Computed values

* MoCrB4 in P3m1: r²SCAN volume per atom 8.6 Å³ per atom
* NaRh2NbO6 in P63/m: r²SCAN volume per atom 11.4 Å³ per atom
* V6SiC3 in P2_1/m, No. 11: r²SCAN volume per atom 10.8 Å³ per atom
* manganese arsenide in P6_3/mmc, No. 194: r²SCAN volume per atom 21.4 Å³ per atom [expt.: MnAs (Pnma): volume = 16.73 Å³/atom (diffraction)]
* Y2GeTe4 in Cm, No. 8: r²SCAN+rVV10 volume per atom 32.5 Å³ per atom
* Ag3Sn6As in P2_1/m, No. 11, non-spin-polarized: r²SCAN volume per atom 28.4 Å³ per atom
* Si2Sb3 in Cmce, No. 64: r²SCAN+rVV10 volume per atom 27.9 Å³ per atom
* Sn7Ge3 in Imm2, No. 44: r²SCAN volume per atom 31.4 Å³ per atom
* K2BaSnTe4 in I-42m: r²SCAN+rVV10 volume per atom 36.8 Å³ per atom
* NiCo2SnO6 in C2/m, No. 12: r²SCAN+U+rVV10 volume per atom 10.5 Å³ per atom
* Cs10MoAs14O2S2I2 in P1, No. 1: r²SCAN volume per atom 41.3 Å³ per atom
* GaAs3Se2 in Pm, No. 6: r²SCAN volume per atom 26.0 Å³ per atom
* CrWF6 in P21/m: r²SCAN+U volume per atom 13.2 Å³ per atom
* BaB3C2N in C2/c: r²SCAN volume per atom 13.4 Å³ per atom
* Au4MoTe4 in P2_1/m, No. 11: r²SCAN+rVV10 volume per atom 24.3 Å³ per atom
* calcium arsenide in Fddd, No. 70, non-spin-polarized: r²SCAN+rVV10 volume per atom 34.0 Å³ per atom